Simulation summary

1. normal spinel TiMg$_{2}$O$_{4}$, neutral V$_{\mathrm{Ti}}$, 28-atom cell: PBE total spin moment m$_{s}$ of the cell 0.000 μB, maximum site-projected spin moment 0.033 μB
2. HgRu$_{2}$Si(110) surface in P4/mmm, tetragonal, 4.1 Å film: PBE E$_{vac}$ − E$_{F}$ 4.28 eV
3. AlB$_{3}$As$_{4}$ in P-43m, cubic: PBE Δn (n$_{e}$ − n$_{o}$) 0.000
4. SrHfO3 in Pnma, neutral Sr vacancy, 40-atom cell, from the pure elements: r2SCAN+D3(BJ)-ATM (remark: doubtful: it includes the strain energy of another functional's geometry) energy of formation 9.99 eV
5. ZnHgSeTe(11-20) surface in P3m1, trigonal, 4.3 Å film: LDA conduction band minimum below the vacuum level 3.28 eV
6. MnP-type NiSi: PBEsol lattice constant a 5.081 Å, unit-cell parameter b 3.376 Å, c-axis length 5.506 Å, volumetric mass density 6.103 g/cm³, average nearest-neighbor distance 2.264 Å, shortest interatomic distance d$_{min}$ 2.264 Å; vs expt.: a = 5.18, b = 3.34, c = 5.62 Å (diffraction, on the paper's own axes), density = 5.93 g/cm³
7. SnZn$_{2}$Mg$_{2}$SiO$_{8}$ in Imm2, orthorhombic: MACE-MPA-0+D3(BJ) (machine-learned potential) B$_{0}$ 163 GPa
8. BAs in P3m1, trigonal, sheet, 3 layers: HSE06@PBE VBM depth below vacuum 5.17 eV
9. V$_{2}$CN(110) surface in P4/mmm, tetragonal, 4.1 Å film: PBEsol (remark: doubtful: it includes the strain energy of another functional's geometry) E$_{surf}$ 1.54 J/m^2
10. Ga3B3AsSb5 in Cm: r2SCAN (remark: doubtful: it includes the strain energy of another functional's geometry) enthalpy of formation 0.17 eV atom⁻¹
11. Ge7C in Cm, (010) surface, 9.5 Å film: PBE+D3 (remark: doubtful: it includes the strain energy of another functional's geometry) E$_{surf}$ 0.91 J/m^2
12. B$_{4}$As$_{3}$N in P-43m, cubic: PBEsol average volume per atom 11.4 A^3/atom
13. Ge$_{2}$BiSbTe$_{5}$ in Cm, monoclinic: HSE06@PBE (remark: doubtful: the k-points may have missed a band edge, or a crossing of bands) theoretical E$_{gap}$ 0.24 eV
14. SnGe$_{2}$ in P3m1, trigonal, P$_{\mathrm{Ge}}$ (next to 3 Ge and 1 Sn), 1 in 16: r2SCAN DOS within ~0.4 eV of E$_{F}$ 0.117 states/eV per atom
15. orthorhombic GeSe, sheet, 2 layers: GLLB-SC effective mass of electrons 0.18 m_0
16. SnGe in P3m1, trigonal, Sb$_{\mathrm{Sn}}$ (site 2 of 3), 1 in 12: optB88-vdW DOS within ~0.4 eV of E$_{F}$ 0.171 states/eV per atom
17. W$_{2}$S$_{3}$Se in Cm, monoclinic, sheet, 2 layers: HSE06@PBE theoretical E$_{g}$^dir 2.151 eV
18. Pd$_{2}$PbAs$_{2}$(100) surface in P4/nmm, tetragonal, 4.4 Å film: PBE E$_{surf}$ 0.36 J/m^2
19. BN(110) surface in F-43m, cubic, 9.0 Å film: PBE VBM depth below vacuum 6.65 eV
20. Al$_{6}$TaTi in P4/mmm, tetragonal, Nb$_{\mathrm{Ta}}$, 1 in 4: LAK DOS within ~0.4 eV of E$_{F}$ 0.283 states/eV per atom
21. CuCoTe$_{4}$ in P2$_{1}$/c, monoclinic: MACE-MPA-0 (machine-learned potential) B$_{0}$ 64 GPa
22. Ca$_{2}$BaS$_{3}$(11-20) surface in P-3m1, trigonal, 4.1 Å film: PBEsol conduction band minimum below the vacuum level 1.81 eV
23. rock-salt CaS(001) surface, 5.6 Å film: PBEsol average nearest-neighbor distance 2.769 Å, separation of the film's two opposite outermost atomic planes 2.903 Å, shortest interatomic distance d$_{min}$ 2.769 Å
24. Bi$_{3}$SbSe$_{6}$, sheet: PBEsol (remark: doubtful) conduction band minimum below the vacuum level 5.09 eV